| Crystal | Space group | System | Theory | Remark | Result | experiment |
|---|---|---|---|---|---|---|
| InLaO3 | P63/mmc, hexagonal | - | DFT-r2SCAN | - | low-frequency dielectric constant 19.3 | InLaO3 (orthorhombic perovskite, Pnma): static permittivity = 23.7 (single crystal) |
| ZnScMg2 | P4mm, tetragonal | - | DFT-PBEsol | - | average DOS within approximately ±0.2 eV of the Fermi level 0.800 states/eV per atom; VRH shear modulus G 31.40 GPa; Hill Young's modulus E_H 78.12 GPa; elastic stiffness coefficient c11 86.31 GPa; elastic stiffness coefficient c12 25.94 GPa; elastic stiffness coefficient c13 41.88 GPa | - |
| RhAgCaH6 | F-43m, cubic | -0.75% uniaxial strain parallel to [001] | DD-r2SCANH | - | calculated VBM–CBM gap 3.89 eV | - |
| Pd3TaTi4 | P4/mmm, tetragonal | - | r2SCAN-L | - | enthalpy of formation -0.36 eV atom⁻¹ | - |
| NiRh2MgC | P4/mmm, tetragonal | under biaxial strain of -2.4% in the (110) plane, other dimensions fixed | DFT-r2SCAN | - | average DOS within approximately ±0.2 eV of the Fermi level 0.221 states/eV per atom; energy relative to the unstrained structure 22.32 meV per atom; average in-plane normal stress (+ tensile, − compressive) -12.85 GPa | - |
| SnSr4Te5 | I4/mmm, tetragonal | - | r2SCAN+SOC | - | V/N 36.8 Å³/atom | - |
| PtSc | Pm-3m, cubic | at the lattice parameters of ScNi | PBEsol+SOC | - | average DOS within approximately ±0.2 eV of the Fermi level 0.608 states/eV per atom; average electron speed at the Fermi level 6.841 10⁵ m/s | - |
| AgPd4Sr | F-43m, cubic | - | BLYP | - | calculated VBM–CBM gap 0.00 eV | - |
| ordered LaRuGe0.5Si0.5 | P4mm, tetragonal | external pressure of 8 GPa | PBEsol+DMFT | - | calculated VBM–CBM gap 0.00 eV | - |
| Zn2HgBeS4 | R3m, rhombohedral | - | DFT-r2SCAN | - | enthalpy of formation -0.79 eV atom⁻¹ | - |
| BiSBr | P3m1, trigonal | - | rev-vdW-DF2 | - | calculated direct gap E_g,dir 1.646 eV | BiSBr (Pnma): smallest direct gap = 2.25 eV (nanostructure, optical absorption) |
| ordered Sn0.125Ge0.125Si0.75 | Pmm2, orthorhombic | - | GLLB-SC | - | calculated direct gap E_g,dir 0.631 eV | - |
| Sr3PBr3 | Pm-3m, cubic | - | HISS | - | bulk modulus B_0 34 GPa | - |
| RbK2OCl | P4/mbm | - | DFT-PBEsol | - | energy at which optical absorption first reaches 10 per micrometre 3.860 eV; reflectance at 589 nm 7.968 %; refractive index at 589 nm 1.771; extinction coefficient at 589 nm 0.136; refractive index at 193 nm 1.763; extinction coefficient at 193 nm 0.413 | - |
| ordered MgAs0.5P3.5 | P1, triclinic | - | SOGGA11-X | - | calculated direct gap E_g,dir 2.820 eV | - |
| ZnPbSeTe | Cc, monoclinic | at the lattice parameters of CdZnSeTe | PET-OMAD-S (machine-learned potential) | without LO-TO splitting | highest optical phonon frequency at Γ 224 cm-1 | - |
| PtCaAs2O8 | C2/m, monoclinic | (001) biaxial strain, ε = +1% | DFT-r2SCAN | - | calculated direct gap E_g,dir 2.102 eV | - |
| ordered Ge0.625Si0.375 | Cm, monoclinic | under biaxial strain of +2% in the (010) plane, other dimensions fixed | B3LYP+SOC | - | calculated direct gap E_g,dir 1.123 eV; energy relative to the unstrained structure 9.976 meV per atom; average in-plane normal stress (+ tensile, − compressive) 3.376 GPa | - |
| PtNb2Ta2 | Cm, monoclinic | - | r2SCAN+SOC | - | average DOS within approximately ±0.2 eV of the Fermi level 0.753 states/eV per atom | - |
| Nb3C2 | P4/mbm, tetragonal | - | DFT-PBEsol | - | bulk modulus B_0 278 GPa | - |
| cotunnite (PbCl2) | Pnma, orthorhombic | - | PET-OMAD-S (machine-learned potential) | - | bulk modulus B_0 25 GPa | bulk modulus = 34 GPa |
| MgB2GeN4 | I-42m | - | evGW0@r2SCAN | - | calculated direct gap E_g,dir 4.705 eV | - |
| double perovskite NbScBa2O6 | Fm-3m, cubic | external pressure of 16 GPa | DFT-r2SCAN | - | lowest zone-centre optic mode frequency (negative when imaginary) 92.88 cm-1 | - |
| P2Se3 | P-3m1 | - | MACE-MPA-0+D3(BJ) (machine-learned potential) | - | bulk modulus B_0 46 GPa | - |
| Mg3Au2Ag3 | P-62m | - | DFT-r2SCAN | - | ρ(300 K) 7.6 uOhm cm | - |
| In2C3N6 | C2/m | - | evGW0@PBEsol | - | calculated VBM–CBM gap 2.80 eV | - |
| NiSnO2 | P63/mmc | - | PET-OMat-S (machine-learned potential) | not the ground state | V/N 13.2 Å³/atom | - |
| ordered In0.25Al0.75Sb0.5P0.5 | P3m1, trigonal | - | PET-OMat-S (machine-learned potential) | - | V/N 26.7 Å³/atom | - |
| ordered AlP0.75As0.25 | R3m, rhombohedral | - | DFT-r2SCAN | - | enthalpy of formation -0.71 eV atom⁻¹ | - |
| AlCu7 | P-6m2, hexagonal | - | DFT-HSE06 | - | calculated VBM–CBM gap 0.00 eV | - |
| ordered Zr0.5Ti0.5SiO4 | Immm, orthorhombic | - | DFT-r2SCAN | without LO-TO splitting | highest optical phonon frequency at Γ 883 cm-1 | - |
| Al2La6O | Fm-3m, cubic | uniaxial strain ∥ [110]: +1.5%, transverse dimensions constant | r2SCAN+SOC | - | average DOS within approximately ±0.2 eV of the Fermi level 0.913 states/eV per atom; energy relative to the unstrained structure 1.498 meV per atom; uniaxial normal stress (compression negative) 1.103 GPa | - |